LuCoGa5 [P4/mmm] by r²SCAN => ΔHf -0.4 eV atom⁻¹
Hf3As2Te2 [R-3m] by r²SCAN+rVV10 => ρ 9.29 g/cc, energy relative to the most stable decomposition products 23 meV atom⁻¹, energy of cohesion 5.52 eV atom⁻¹, density of states at the Fermi energy 0.35 per eV per atom
ScAu4 [I4/m] by PBE => shear modulus G 41 GPa, E-modulus 111 GPa
yellow-phase RbSnI3 by r²SCAN+rVV10 => V/N 43 Å³ per atom; vs measured: volume 41.84 Å³/atom (diffraction)
CsLuZnSe3 [Cmcm] by HSE06 => calculated energy gap 3.1 eV
ErRhPb [P-62m] by PBE => V/N 22 Å³ per atom
VIrP [Pnma] by r²SCAN => ΔHf -0.8 eV atom⁻¹
high-temperature tetragonal La2CuO4 by r²SCAN => ρ 7.14 g/cc, energy of cohesion 6.15 eV atom⁻¹; vs measured: La2CuO4 (Cmce): density 7.03 g/cm³ (single crystal, annealed in N2)